Simulation summary

When InGe [#119] is calculated with r²SCAN, the mean atomic volume is 22.6 A^3/atom.

When AgCuAl₂ [#123] is calculated with LDA, the mean density of states in a window of roughly ±0.2 eV centred on EF is 0.355 states/eV per atom and the average Fermi velocity is 9.282 10⁵ m/s.

We ran GGA-PBEsol on ordered Nb₀.₇₅Ta₀.₂₅O₂ [#21] (at 4 GPa) (remark: doubtful: the average over energy may be far from the value at the Fermi level itself, and can even change the other way) and found that its mean density of states in a window of roughly ±0.4 eV centred on EF is 0.202 states/eV per atom.

When BaSrOTe [#123] is calculated with LDA, the calculated band gap is 1.25 eV.

We ran r²SCAN on TiW₂NbSi₄ [#25] and found that its a-axis length is 3.119 Å, its unit-cell edge length b is 7.945 Å, its c lattice constant is 4.819 Å, its density is 8.632 g/cm^3 and its ⟨dNN⟩ is 2.593 Å.

When orthorhombic barium hydride is calculated with GGA-PBEsol, the calculated band gap is 2.59 eV.

We ran GGA-PBEsol on ordered Ga₀.₂₅Al₀.₇₅N [#115] (at 20 GPa) and found that its volume change is -8.143 %.

We ran GGA-PBE on an isolated sheet of ordered W₀.₅Mo₀.₅Te₂ (+1.2% biaxial strain in its plane) and found that its VBM depth below vacuum is 4.87 eV.

When In5AsSb4 [R3m] is calculated with GGA-PBEsol (remark: doubtful), the mean density of states in a window of roughly ±0.2 eV centred on EF is 0.034 states/eV per atom.

We ran GGA-PBEsol on an isolated sheet of lead selenide (-2% biaxial strain in its plane) and found that its lowest zone-center optical phonon frequency (negative if imaginary) is 38.45 cm⁻¹.

We ran GGA-PBEsol on AgCNS [#186] (remark: without LO-TO splitting) and found that its highest phonon wavenumber at q = 0 (without LO–TO splitting) is 2206 cm⁻¹. Measurements on AgCNS (C2/c) find a highest zone-centre phonon of 2150 cm⁻¹ (powder, Raman).

We ran LDA on Zn₂SO₄ [#13] (-1.5% biaxial strain in the (001) plane) and found that its mean atomic volume is 13.1 A^3/atom.

When Ti₂Ga [#194] (at 5 GPa) is calculated with PET-OMat-S (machine-learned potential) (remark: without LO-TO splitting), the highest phonon wavenumber at q = 0 (without LO–TO splitting) is 306 cm⁻¹.

We ran r²SCAN+rVV10 on B2NP [C2/m] and found that its formation enthalpy is -0.34 eV/atom.

When PbSi₃C₂Ge₂ [#156] is calculated with r²SCAN+rVV10, the mean density of states in a window of roughly ±0.2 eV centred on EF is 0.157 states/eV per atom.

When an isolated sheet of GeInSbTe₄ is calculated with WC (remark: doubtful), the electron affinity χ is 5.08 eV.